Crystal & Space group & Case & Method & Volume [Å3/atom] & experiment \\
\hline
Ta8CN7 & Pm & +1.5% uniaxial strain along [100] & PET-MAD-S 1.6 (machine-learned potential) & 13 & - \\
LaAuAl3 & #107 & - & PBE & 21 & - \\
columbite titanium(IV) oxide & - & - & rigid-ion Morse (force field) & 10 & TiO2 (P42/mnm): volume 10.41 Å³/atom (diffraction) \\
BeZr2Co5C2 & #127 & - & PBE & 11 & - \\
KY3S3TeSe & #174 & - & PBEsol & 39 & - \\
SiC & P63/mmc & - & GFN1-xTB (tight binding) & 10 & SiC (R3m): volume 10.33 Å³/atom (diffraction) \\
PtPdNi2Si4 & #6 & -1.2% biaxial strain in the (010) plane & PET-OMat-S (machine-learned potential) & 14 & - \\
CaMn2Sb2 & #164 & - & PBE & 26 & - \\